Calculated properties

CsAsTe2 in R3m | HSE06 | theoretical smallest direct gap: 1.540 eV
ordered Sr0.75Ca0.25O in Cmmm | B3LYP | theoretical smallest direct gap: 5.202 eV
Mg2Al2S2Se3 in P-3m1, -4.5% uniaxial strain along [1-100] | LDA | theoretical smallest direct gap: 1.256 eV
trigonal Se in P3121 | HSE06+D3 | theoretical smallest direct gap: 2.381 eV [lab value: smallest direct gap 1.95 eV (at an unstated temperature)]
InSb3SeTe5 in Pm | B1WC | theoretical smallest direct gap: 0.933 eV
RbNaTeCl6 in P312, -3.6% [1-100] uniaxial strain | LDA | theoretical smallest direct gap: 3.122 eV
Y2WN4 in Fddd, on the lattice of La2WN4 | TASK | theoretical smallest direct gap: 2.409 eV
orthorhombic tridymite (silicon(IV) oxide) in C2221, under biaxial strain of -2% in the (100) plane | HSE06 | theoretical smallest direct gap: 7.534 eV | energy relative to the unstrained cell: 3.587 meV/atom | mean in-plane stress, positive in tension: -1.910 GPa [lab value: unstrained SiO2 (P42/mnm): optical gap 8.75 eV (single crystal, 290 K, optical absorption threshold)]
boron nitride (BN) in F-43m, under biaxial strain of +0.5% in the (111) plane | HSE06 | theoretical smallest direct gap: 10.52 eV [lab value: BN (hexagonal (h-BN), P63/mmc): smallest direct gap 6.45 eV (film, doped, 300 K, photocurrent excitation spectroscopy)]
8H-carborundum, +1.5% [1-100] uniaxial strain | LDA | theoretical smallest direct gap: 2.757 eV [lab value: unstrained SiC (3C, F-43m): smallest direct gap 6.0 eV (298 K)]
GeInF5 in C2/c | sX-LDA | theoretical smallest direct gap: 4.379 eV
Y2O3 in Pbcn | SCAN+rVV10 | theoretical smallest direct gap: 4.860 eV [lab value: Y2O3 (Ia-3): band gap 5.6 eV (approximate value)]
KB2SbO6 in R-3 | r²SCAN+D3(BJ) | theoretical smallest direct gap: 4.893 eV
CuCN in R3m, on the lattice of AgCN | r²SCAN+D3(BJ)-ATM (remark: doubtful: it relaxed to a cell whose proportions differ from the given one's by over 8%) | theoretical smallest direct gap: 2.916 eV
ordered Sn0.2Ge0.1Si0.7 in R3m | HISS | theoretical smallest direct gap: 1.087 eV
ZnIn2SnN4 in I-4 | HLE17 | theoretical smallest direct gap: 0.328 eV
K3ScBr6 in C2/m | HSE06 | theoretical smallest direct gap: 4.746 eV
BaInO6I in P312 | B3LYP | theoretical smallest direct gap: 4.213 eV | shear modulus (Hill average): 35.41 GPa | Young's modulus (Hill average): 92.59 GPa | elastic constant C11: 170.0 GPa | elastic constant C12: 87.10 GPa | elastic constant C13: 42.17 GPa
tungsten sulfide tetrachloride (WSCl4) in P-1, pressure: 1.5 GPa | HISS | theoretical smallest direct gap: 3.076 eV
LaAgOS in Cmme | HSE06 | theoretical smallest direct gap: 2.807 eV
Al4Se4BrClI2 in P1 | HSE06+D3(BJ) | theoretical smallest direct gap: 2.852 eV | shear modulus (Hill average): 10.22 GPa | Young's modulus (Hill average): 25.48 GPa | Poisson's ratio (Hill average): 0.246
NbVO5 in P4/nmm, pressure: 3 GPa | HSE06 | theoretical smallest direct gap: 3.161 eV
MgZn4S3Te2 in Imm2, +1% uniaxial strain along [100] | HSE06 | theoretical smallest direct gap: 2.156 eV
BaPdO3 in P63mc | HSE06 | theoretical smallest direct gap: 3.513 eV
GaAl2BN4 in I-4, under biaxial strain of -2% in the (001) plane | HSE06 | theoretical smallest direct gap: 4.461 eV
ordered Ge0.625Si0.375 in Cm, under biaxial strain of +2% in the (010) plane | B3LYP+SOC | theoretical smallest direct gap: 1.149 eV | energy relative to the unstrained cell: 9.565 meV/atom | mean in-plane stress, positive in tension: 3.274 GPa
Cd3Zn3S2Te4 in P3m1, +2.25% shear strain between [1-100] and [0001] | CAM-B3LYP | theoretical smallest direct gap: 3.382 eV | energy relative to the unstrained cell: 0.854 meV/atom | shear stress: 0.419 GPa
LaSc2In2N5 in C2/m | r2SCAN | theoretical smallest direct gap: 1.889 eV
TlNaTeBr4Cl2 in C2 | r2SCAN | theoretical smallest direct gap: 2.644 eV
InB3As4 in P-4m2 | BEEF-vdW | theoretical smallest direct gap: 0.225 eV
CaMgTe2 in R-3m, under biaxial strain of -3.6% in the (0001) plane | ωB97X | theoretical smallest direct gap: 7.450 eV
ordered Cd0.5Hg0.5O in R-3m | r2SCAN | theoretical smallest direct gap: 0.781 eV